First-principles data

## Rh2SrB2N (I4/mmm, no. 139), at p = 10 GPa
optB88-vdW results
cell volume per atom: 12.2 Å^3/atom

## Ta2Si (P-3m1, no. 164), -3% (10-10) biaxial strain
DFT (r2SCAN) results
DOS within ~0.2 eV of E_F: 0.362 states/eV per atom
average band velocity magnitude at E_F: 5.396 10⁵ m/s
E_strained − E_unstrained: 16.34 meV per atom
average in-plane stress (σ_xx + σ_yy)/2 (tensile > 0): -5.502 GPa

## Sn2AgYS4 (P2/m, no. 10), +1% [001] uniaxial strain
DFT-PBEsol results
cell volume per atom: 22.2 Å^3/atom

## Bi3AsS2Se4 (Cm, no. 8)
r²SCAN+SOC results
remark: doubtful: it includes the strain energy of another functional's geometry
ΔH_f: -0.25 eV atom⁻¹

## PdCuZr4As6 (I-42m, no. 121)
BEEF-vdW results
remark: doubtful
mixing enthalpy with respect to P-4m2 Zr2PdAs3 and P-4m2 Zr2CuAs3: -5.197 meV per atom

## W4S3Se5 (P3m1, no. 156)
GFN1-xTB (tight binding) results
remark: doubtful: it relaxed to a cell whose proportions differ from the given one's by over 8%
cell volume per atom: 18.1 Å^3/atom

## As4S5 (P21)
r²SCAN+D3(BJ) results
cell volume per atom: 25.9 Å^3/atom
measured: As4S5 (P21/m): volume = 25.16 Å³/atom (diffraction)

## CaBaS2 (R-3m, no. 166), -0.8% (0001) biaxial strain
hybrid DFT (HSE06) results
frequency of the lowest Γ-point optical mode (negative values denote imaginary frequencies): 106.1 1/cm

## Mg3N2 (P63/mmc, no. 194), -0.75% (0001) biaxial strain
HSE12 results
cell volume per atom: 12.2 Å^3/atom

## PtRh4Au4 (I4/mmm)
DFT-PBEsol results
ΔH_f: 0.17 eV atom⁻¹

## wurtzite ZnS (P63mc, no. 186), under biaxial strain of +2% in the (10-10) plane, other dimensions fixed
hybrid DFT (HSE06) results
calculated smallest direct gap: 3.037 eV
measured: unstrained ZnS (2H, P63mc): band gap = 3.91 eV (2 K, gap at Gamma)

## AuRhSr2N (P4/mmm, no. 123)
DFT-PBEsol results
cell volume per atom: 21.2 Å^3/atom

## NiSrBr6 (R-3m, no. 166)
hybrid DFT (HSE06) results
remark: doubtful: it relaxed to a cell whose proportions differ from the given one's by over 8%
K_0: 5 GPa

## Au2AgCu (Cmmm)
DFT-PBEsol results
DOS within ~0.2 eV of E_F: 0.280 states/eV per atom
average band velocity magnitude at E_F: 10.96 10⁵ m/s
Voigt–Reuss–Hill shear modulus: 39.27 GPa
aggregate Young's modulus Y (VRH): 108.8 GPa
polarization-averaged intraband plasma energy: 8.021 eV
direction-averaged resistivity scaling figure of merit (ρ_0λ): 9.380 10⁻¹⁶ Ω m²

## Ru7Ti (P-6m2, no. 187)
optB86b-vdW results
DOS within ~0.2 eV of E_F: 1.000 states/eV per atom

## Ag5BrI4 (I4/mmm, no. 139), under biaxial strain of +2% in the (110) plane, other dimensions fixed
CHGNet 0.3.0+D3(BJ) (machine-learned potential) results
E_strained − E_unstrained: 4.890 meV per atom
average in-plane stress (σ_xx + σ_yy)/2 (tensile > 0): 1.248 GPa

## spinel MgV2O4 (Fd-3m), +1.6% uniaxial strain along [001]
DFT-PBEsol results
remark: not the ground state
cell volume per atom: 10.4 Å^3/atom
measured: unstrained MgV2O4 (Fd-3m): volume = 10.66 Å³/atom (diffraction)

## stibnite Sb2S3, +2% [001] uniaxial strain
PBEsol0 results
calculated VBM–CBM gap: 2.62 eV
measured: unstrained Sb2S3 (orthorhombic stibnite, Pnma): band gap = 1.7 eV (single crystal, optical absorption)

## W3MoO12 (P4, no. 75)
r²SCAN+rVV10 results
remark: doubtful
m_h* (harmonic average over directions): 1.588 m_0

## K2TiWN4 (I-4)
DFT-PBEsol results
static ε_r: 15.5

## Al2GaNP2 (P3m1, no. 156)
DFT-PBEsol results
cell volume per atom: 16.9 Å^3/atom

## Zr2PdSi2 (Immm)
DFT (r2SCAN) results
remark: without LO-TO splitting
highest phonon wavenumber at q = 0 (without LO–TO splitting): 434 1/cm

## Sn6SiC (P3m1, no. 156)
DFT-PBEsol results
frequency of the lowest Γ-point optical mode (negative values denote imaginary frequencies): 22.67 1/cm

## epsilon-Fe2N-type V2C
PET-OMAD-S (machine-learned potential) results
Voigt–Reuss–Hill shear modulus: 113.6 GPa
aggregate Young's modulus Y (VRH): 293.0 GPa
single-crystal elastic constant C11: 369.1 GPa
single-crystal elastic constant C12: 164.6 GPa
single-crystal elastic constant C13: 157.7 GPa
single-crystal elastic constant C33: 389.8 GPa